Calculated properties

Task: estimate the r²SCAN+rVV10 result for SrP (P-62m).
Answer: K0 50 GPa

Task: estimate the r²SCAN result for Ta6Co6Si (R-3m, #166).
Answer: net spin moment 0.00 Bohr magnetons per atom

Q: What does HSEsol give for AgInS2 (R-3m, #166)?
A: The average volume per atom is 19.3 Å³/atom.
In the lab, it shows a volume of 19.76 Å³/atom (diffraction).

Task: estimate the r²SCAN result for Rb2K2ZrPo4 (P-42c).
Answer: mass density 4.56 g/cm3, energy above the convex hull of competing phases -7 meV per atom and cohesive energy Ec 3.01 eV/atom